Compound; Space group; Method; Result; expt.
O6 Pa2 Sr1; #162; HSE06; calculated direct gap Eg^dir 5.42 eV; -
Fe1 Ni1 O4 V1; #74; HSE06; "calculated direct gap Eg^dir 2.21 eV; ρ 5.26 g/cm³"; -
Cu2 La2 O5; #141; r2SCAN; calculated direct gap Eg^dir 1.00 eV; -
Ca1 Hf1 Lu2 O6; #2; r²SCANh; "calculated direct gap Eg^dir 6.33 eV; calculated band-gap energy (incl. SOC) 6.23 eV; ρ 8.60 g/cm³; ΔE vs. competing phases 53 meV/atom"; -
CuBS2; P-4m2; HSE06; calculated direct gap Eg^dir 1.88 eV; CuBS2 (I-42d): band gap = 3.61 eV (powder, UV-Vis diffuse reflectance)
B1 F10 P1 Pb1; #1; HSE06; calculated direct gap Eg^dir 8.06 eV; -
F2 Hf1 Li4 O3; #71; HSE06; calculated direct gap Eg^dir 6.00 eV; -
N1 O2 Y1 Zr1; #164; HSE06; calculated direct gap Eg^dir 3.25 eV; -
Br3 I1 Mo1; #10; r²SCAN+rVV10; calculated direct gap Eg^dir 1.46 eV; -
B2 Be1 C2; #6; HSE06; calculated direct gap Eg^dir 3.18 eV; -
Cr2 F6 Rb1; #15; r²SCAN+U; calculated direct gap Eg^dir 0.91 eV; -
B1 Be1 Ga1 S4; #1; HSEsol; "calculated direct gap Eg^dir 3.16 eV; ρ 2.46 g/cm³; ΔE vs. competing phases 188 meV/atom"; -
orthorhombic barium carbonate; #62; HSE06; "calculated direct gap Eg^dir 6.29 eV; ρ 4.25 g/cm³; ΔE vs. competing phases -400 meV/atom"; density = 4.275 g/cm³ (witherite, given as specific gravity)
Ca1 Sn2 Sr3; #132; HSE06; calculated direct gap Eg^dir 0.86 eV; -
S1 Si1 Te1; #24; B3LYP; "calculated direct gap Eg^dir 2.54 eV; ρ 3.36 g/cm³"; -
Bi1 Cl12 Rb4 Sb1; #148; HSE06; calculated direct gap Eg^dir 1.33 eV; -
Cu1 P1 S1; #15; HSEsol; "calculated direct gap Eg^dir 1.71 eV; ρ 4.02 g/cm³; ΔE vs. competing phases 55 meV/atom"; -
Ba2 Na1 O4 Sc1; #123; HSE06; calculated direct gap Eg^dir 1.98 eV; -
half-Heusler lithium zinc arsenide; #216; r²SCANh; "calculated direct gap Eg^dir 1.72 eV; ρ 4.75 g/cm³; ΔE vs. competing phases -124 meV/atom"; band gap = 1.5 eV (direct), density = 4.58 g/cm³ (zincblende)
Cs2CdHfO4; P2/m; HSE06; calculated direct gap Eg^dir 4.06 eV; -
F6 Hf1 V1; #225; HSE06; calculated direct gap Eg^dir 4.01 eV; -
Bi2TeS2; C2/m; HSE06; calculated direct gap Eg^dir 1.19 eV; -
CrF3·H2O; Cmcm; PBE; calculated direct gap Eg^dir 1.75 eV; -
As1 Li3 P2 Y2; #166; HSE06; calculated direct gap Eg^dir 1.42 eV; -
Mg1 Mn2 P2; #164; HSE06+D3; calculated direct gap Eg^dir 1.92 eV; -
Cs2CoO3; P21/m; r²SCAN+U; calculated direct gap Eg^dir 1.79 eV; -
Co1 F6 O1 W1; #8; PBE; calculated direct gap Eg^dir 0.09 eV; -
As1 Rb1 S2; #166; r2SCAN; calculated direct gap Eg^dir 1.92 eV; -
CaMn4O5; I4/m; r²SCAN+U; calculated direct gap Eg^dir 2.53 eV; -
Gd2 O1 S2; #14; r2SCAN; calculated direct gap Eg^dir 2.83 eV; -
Br2 Cl4 Cs2 Mn1; #139; r²SCAN+U; calculated direct gap Eg^dir 0.94 eV; -
O5 Te1 Zr3; #59; HSE06; calculated direct gap Eg^dir 1.73 eV; -